First-principles data

formula	space group	system	functional	remark	result	measured
Ge$_{8}$SSe$_{7}$	Pm	shear strain of +3.6% between the [010] and [100] directions	PBE0@PBE	-	calculated VBM–CBM gap 1.74 eV	-
low-temperature monoclinic bismuth(III) phosphate	-	-	PBE+D4	-	V/N 12.6 Å³ per atom	BiPO4 (P21/m): volume 13.44 Å³/atom (diffraction)
CoCl$_{2}$ (cobalt(II) chloride)	P-3m1	-	rVV10	-	incompressibility 29 GPa	CoCl2 (R-3m): bulk modulus 22.9 GPa
Ir-Co compound IrCo$_{3}$	Cmmm	-	SevenNet-l3i5 (machine-learned potential)	-	V/N 11.7 Å³ per atom	-
Ni$_{2}$Pt$_{2}$GeSi$_{3}$	Pm	-	LDA	doubtful: it includes the strain energy of another functional's geometry	formation energy per atom -0.59 eV atom⁻¹	-
Mo$_{2}$W$_{2}$BP	P2$_{1}$	uniaxial strain ∥ [100]: +1.5%	r²SCAN	-	electronic density of states near the Fermi level (within about 0.4 eV) 0.502 states/eV per atom; E$_{strained}$ − E$_{unstrained}$ 3.534 meV/atom; uniaxial stress (tension positive) 5.314 GPa	-
MoTeSe	-	atomically thin sheet	rev-vdW-DF2	-	formation energy per atom -0.32 eV atom⁻¹	-
ZrSF$_{2}$	P4/mmm	-	r²SCAN	-	incompressibility 96 GPa	-
Sn$_{2}$TiS$_{3}$Se$_{3}$	-	atomically thin sheet, uniaxial strain ε$_{xx}$ = -0.5%, x ∥ shortest lattice vector	SCAN	doubtful	EA 6.05 eV	-
Al$_{2}$InN$_{2}$As	P3m1	-	PBEsol	-	formation energy per atom -0.34 eV atom⁻¹	-
CdZn$_{3}$Se$_{4}$ (cadmium zinc selenide)	P3m1	-	GW (G₀W₀@PBEsol)	-	calculated VBM–CBM gap 1.72 eV	CdZn3Se4 (alloy, F-43m): band gap 2.46 eV (film, 15 K, photoluminescence)
Sr3LaV2O9	P63/mmc	-	r²SCAN	-	largest on-site spin moment 0.440 Bohr magnetons	-
Ta$_{2}$O$_{5}$ (tantala)	Cmmm	-	PBEsol	-	orientationally averaged effective hole mass (harmonic average) 2.201 m_0	-
HgS (mercuric sulfide)	P6$_{3}$mc	uniaxial strain ∥ [11-20]: +2%	PBEsol	-	V/N 25.6 Å³ per atom	unstrained HgS (F-43m): volume 25.05 Å³/atom (diffraction)
Zn$_{4}$Se$_{3}$Te	P3m1	-	r2SCAN+D3(BJ)-ATM	-	orientationally averaged effective hole mass (harmonic average) 0.313 m_0	-
Sc5GaN6	C2/m	-	r²SCAN	-	orientationally averaged effective hole mass (harmonic average) 0.378 m_0	-
MnPtSTe	R3m	-	rev-vdW-DF2	-	mass per unit volume 7.898 g cm⁻³; average distance from each atom to its closest neighbor 2.369 Å; a 3.975 Å; c-axis length 18.89 Å; mean Mn-site bond distance (CN = 7) 2.600 Å	-
WC (tungsten carbide)	P6$_{3}$mc	-	PBE	-	elastic constant C$_{13}$ 218.7 GPa; elastic constant C$_{33}$ 568.3 GPa; elastic constant C$_{44}$ 37.26 GPa; Voigt-Reuss-Hill Poisson ratio ν$_{VRH}$ 0.388; polycrystalline longitudinal sound velocity 5.234 km s⁻¹; polycrystalline shear wave velocity 2.244 km s⁻¹	WC (P-6m2): Poisson's ratio 0.22 (298 K), longitudinal speed of sound 7.18 km/s (ceramic, 98.5% dense, sound velocity measurement), transverse speed of sound 4.4 km/s (ceramic, 98.5% dense, sound velocity measurement)
Pd3Nb2Se8	Pbam	+1% biaxial strain in the (001) plane	HSE06@PBE	-	calculated minimum direct band gap 1.213 eV	-
rocksalt hafnium monoboride	Fm-3m	-	PBE	-	V/N 14.1 Å³ per atom	-
Zr$_{2}$CN	P-3m1	-	r²SCAN	-	V/N 12.6 Å³ per atom	-
WSSe	-	atomically thin sheet	PBEsol	-	mean 2D Young's modulus 123.9 N/m	-
Ta-W compound TaW	Cmmm	-	r²SCAN	-	lowest Γ-point phonon frequency excluding acoustic modes (imaginary reported as negative) 143.1 cm⁻¹	-
SiGe	Pmma	uniaxial strain ∥ [001]: -2.4%	HSE06	-	calculated minimum direct band gap 0.972 eV	-
Au-Cu-In-Sn compound Au$_{4}$CuIn$_{2}$Sn	Pmm2	external pressure of 12 GPa	r²SCAN	-	maximum first-shell bond length around indium 3.685 Å; (V − V$_{0}$)/V$_{0}$ -10.60 %	-
perovskite potassium cobalt trifluoride	-	-	PW91	not the ground state	magnetic moment 0.00 μ_B/atom	-
ZrS2	P21/c	-0.75% uniaxial strain along [001]	HSE06@PBE	-	calculated VBM–CBM gap 1.57 eV	unstrained ZrS2 (phase not stated): band gap 1.68 eV (single crystal, 298 K, indirect, E perpendicular to c, optical transmission)
Au-Cu-In-Sn compound Au$_{2}$Cu$_{2}$InSn	I4mm	shear strain of +2.25% between the [110] and [001] directions	PBE	-	electronic density of states near the Fermi level (within about 0.2 eV) 0.313 states/eV per atom; E$_{strained}$ − E$_{unstrained}$ 0.998 meV/atom; stress in shear 0.714 GPa	-
TaSiC$_{2}$	P6$_{3}$mc	-	PBEsol	-	electronic density of states near the Fermi level (within about 0.4 eV) 0.355 states/eV per atom	-
HfZr$_{3}$O$_{8}$ (hafnium zirconium oxide)	Pmm2	uniaxial strain ∥ [001]: -1.2%	PBEsol	-	maximum first-shell bond length around oxygen 2.585 Å; avg. transverse strain ε$_{T}$ 0.139 %	-
CTi$_{3}$O$_{8}$	R3m	-	PBEsol	-	V/N 19.7 Å³ per atom	-
Co-Ag-Zn compound CoAgZn$_{2}$	P4/mmm	-	PW91	-	lowest Γ-point phonon frequency excluding acoustic modes (imaginary reported as negative) 91.08 cm⁻¹	-